Calculated properties

| compound | symmetry | system | method | remark | result | lab value |
|---|---|---|---|---|---|---|
| NiF4 | P-1 | Cl substituting for F (3-fold site), 1 in 28 | HSE06 hybrid DFT | - | calculated largest energy gap near the Fermi level 5.157 eV; calculated energy gap between occupied and unoccupied states 5.157 eV; total spin magnetic moment of the cell 14 μ_B; largest atomic spin magnetic moment 1.792 μ_B | - |
| YPSe4 | P-1, triclinic | Cl atom occupying a Se lattice site (ClSe) (site 1 of 4), 1-in-16 replacement | HSE06+D3(BJ) | - | calculated largest energy gap near the Fermi level 1.244 eV; calculated energy gap between occupied and unoccupied states 1.244 eV; total spin magnetic moment of the cell 1 μ_B; largest atomic spin magnetic moment 0.232 μ_B | - |
| BeCdZnTe3 | P3m1, trigonal | neutral Cd antisite on the Zn site (CdZn), 24-atom host supercell | vdW-DF3-opt2 | - | calculated largest energy gap near the Fermi level 1.111 eV; calculated energy gap between occupied and unoccupied states 1.111 eV | - |
| Ga7P6As | R3m, rhombohedral | neutral P antisite on the Ga site (PGa) (site 2 of 7), 42-atom host supercell | HSE06 hybrid DFT | - | calculated largest energy gap near the Fermi level 0.594 eV; calculated energy gap between occupied and unoccupied states 0.463 eV | - |
| V4HfTiO10 | Amm2, orthorhombic | - | r2SCAN meta-GGA | - | calculated largest energy gap near the Fermi level 0.315 eV; calculated energy gap between occupied and unoccupied states 0.315 eV | - |
| silver orthotellurate | R-3, rhombohedral | - | r2SCAN meta-GGA | - | calculated largest energy gap near the Fermi level 0.429 eV; calculated energy gap between occupied and unoccupied states 0.429 eV | - |
| chalcopyrite MgSiP2 | I-42d | Y substituting for Mg, 1 in 10 | mTASK | - | calculated largest energy gap near the Fermi level 2.274 eV; calculated energy gap between occupied and unoccupied states 0.000 eV | undoped MgSiP2 (chalcopyrite, I-42d): band gap = 2.03 eV |
| K2P3 | Fddd, orthorhombic | neutral vacancy on the K sublattice (VK) (8-fold site), 40-atom host supercell | RS-DDH | - | calculated largest energy gap near the Fermi level 1.558 eV; total spin magnetic moment of the cell 1 μ_B; largest atomic spin magnetic moment 0.086 μ_B | - |
| SrZnC2O6 | R-3, rhombohedral | S atom occupying an O lattice site (SO), 16.7% S substitution | HSEsol | - | calculated largest energy gap near the Fermi level 4.432 eV; calculated energy gap between occupied and unoccupied states 4.432 eV | - |
| Cu2GaAlTe4 | I-42m, tetragonal | - | PBE0 | - | calculated largest energy gap near the Fermi level 1.810 eV; calculated energy gap between occupied and unoccupied states 1.810 eV | Cu2GaAlTe4 (alloy, I-42d): band gap = 1.42 eV (nanostructure) |
| Mg2GaBiO6 | R3 | neutral Bi vacancy, 40-atom cell | vdW-DF2 | doubtful | calculated largest energy gap near the Fermi level 0.464 eV | - |
| α-manganese molybdate | C2/m, monoclinic | Ga atom occupying a Mn lattice site (GaMn) (site 2 of 2), 1-in-4 replacement | M11 | not the ground state; doubtful | calculated largest energy gap near the Fermi level 5.499 eV; calculated energy gap between occupied and unoccupied states 5.499 eV; total spin magnetic moment of the cell 14 μ_B; largest atomic spin magnetic moment 4.749 μ_B | - |
| Si7CGe6 | R3, rhombohedral | B atom occupying a Si lattice site (BSi) (site 2 of 3), 1-in-14 replacement | DFT (PBEsol) | - | calculated largest energy gap near the Fermi level 0.299 eV; calculated energy gap between occupied and unoccupied states 0.000 eV | - |
| Ba6HfO8 | Fm-3m, cubic | neutral O self-interstitial (O_i), 30-atom host supercell | evGW0@r2SCAN | - | calculated largest energy gap near the Fermi level 3.931 eV; calculated energy gap between occupied and unoccupied states 3.931 eV | - |
| Cs2TlSb | P2_1/m, monoclinic | - | DFT (PBEsol) | - | calculated largest energy gap near the Fermi level 0.317 eV; calculated energy gap between occupied and unoccupied states 0.317 eV | - |
| Zn2SeTe | P3m1, trigonal | Bi atom occupying a Te lattice site (BiTe) (site 4 of 4), 1-in-12 replacement | HSE06 hybrid DFT | doubtful | calculated largest energy gap near the Fermi level 0.774 eV; total spin magnetic moment of the cell 0.000 μ_B; largest atomic spin magnetic moment 0.000 μ_B | undoped ZnSe0.5Te0.5 (alloy, F-43m): band gap = 2.12 eV |